Calculated properties

Formula  Symmetry  measured  Functional  Remark  Result
SnGeO3  R-3  -  HSE06+D3  -  calculated direct band gap 3.86 eV; crystal density 5.60 g/cm³; energy above the convex hull of competing phases 20 meV per atom
magnesium beryllium telluride (MgBe2Te3)  Cmc21, #36  -  HSE06 hybrid DFT  -  calculated direct band gap 3.37 eV; calculated band gap with SOC 2.87 eV
Na2BaGeO4  I-42m  -  HSE06 hybrid DFT  -  calculated direct band gap 5.35 eV; calculated band gap with SOC 5.29 eV; crystal density 4.47 g/cm³; energy above the convex hull of competing phases 12 meV per atom
lutetium zinc arsenide (LuZn3As3)  P63/mmc, #194  -  HSE06 hybrid DFT  -  calculated direct band gap 1.35 eV; calculated band gap with SOC 0.71 eV; crystal density 6.63 g/cm³; energy above the convex hull of competing phases 13 meV per atom
wurtz-stannite Li2CdGeO4  -  -  HSE06 hybrid DFT  -  calculated direct band gap 4.32 eV
indium selenide chloride  Pmmn, #59  InSeCl (CdCl2 type, R-3m): density 4.52 g/cm³ (experimental density, not X-ray)  HSE06+D3  -  calculated direct band gap 1.67 eV; crystal density 5.09 g/cm³; energy above the convex hull of competing phases 50 meV per atom
Ga4Al2O9  P-3c1  -  HSE06 hybrid DFT  -  calculated direct band gap 5.70 eV; calculated band gap with SOC 5.56 eV
copper(I) tetracyanoborate  P-43m, #215  -  HSE06 hybrid DFT  -  calculated direct band gap 4.94 eV
rubidium lithium beryllium telluride (RbLiBeTe2)  I-4m2, #119  -  HSE06 hybrid DFT  -  calculated direct band gap 2.92 eV
TiSb12O20  I23, #197  -  HSE06 hybrid DFT  -  calculated direct band gap 3.71 eV
lead manganese tungstate  Fm-3m, #225  -  r2SCAN+U  -  calculated direct band gap 1.69 eV; calculated band gap with SOC 1.29 eV
CuPS  Pnma, #62  -  HSE06 hybrid DFT  -  calculated direct band gap 0.73 eV; crystal density 3.98 g/cm³; energy above the convex hull of competing phases 20 meV per atom
cadmium selenide  P63mc, #186  CdSe (hexagonal, P63mc): band gap 1.74 eV  r2SCAN meta-GGA  -  calculated direct band gap 1.05 eV
BaMnTeO6  P312, #149  -  HSE06 hybrid DFT  -  calculated direct band gap 4.27 eV; calculated band gap with SOC 4.25 eV
AgAlO2  Pna21  -  HSE06 hybrid DFT  -  calculated direct band gap 2.64 eV
AlN  Fm-3m  AlN (F-43m): smallest direct gap 5.93 eV (film, spectroscopic ellipsometry); AlN (wurtzite, P63mc): density 3.26 g/cm³ (300 K)  HSE06 hybrid DFT  -  calculated direct band gap 7.35 eV; crystal density 4.16 g/cm³; energy above the convex hull of competing phases 145 meV per atom
Tl2SeS  Fmmm, #69  -  HSE06+D3  -  calculated direct band gap 1.13 eV; crystal density 8.31 g/cm³; energy above the convex hull of competing phases 5 meV per atom
CuPtSbS3  P212121  -  HSE06 hybrid DFT  -  calculated direct band gap 1.38 eV; calculated band gap with SOC 1.19 eV
strontium tin telluride (SrSn3Te4)  R-3m, #166  -  HSE06 hybrid DFT  -  calculated direct band gap 0.77 eV
Nd2Ti2O7  Fd-3m  -  HSE06 hybrid DFT  4f levels left out  calculated direct band gap 4.47 eV
CdNi2TeO6  R3  -  r2SCAN+U  -  calculated direct band gap 2.03 eV
chalcopyrite copper aluminum diselenide  -  band gap 2.5 eV (optical absorption and thermoreflectance), band gap 2.71 eV (chalcopyrite), density 4.7 g/cm³ (chalcopyrite)  HSE06+D3  -  calculated direct band gap 2.48 eV; calculated band gap with SOC 2.44 eV; crystal density 4.92 g/cm³; energy above the convex hull of competing phases -49 meV per atom
Cu2ZnGeTe2S2  Pmn21, #31  -  HSE06 hybrid DFT  -  calculated direct band gap 1.56 eV
alpha-BaHf(PO4)2  -  -  HSE06 hybrid DFT  -  calculated direct band gap 6.92 eV; calculated band gap with SOC 6.82 eV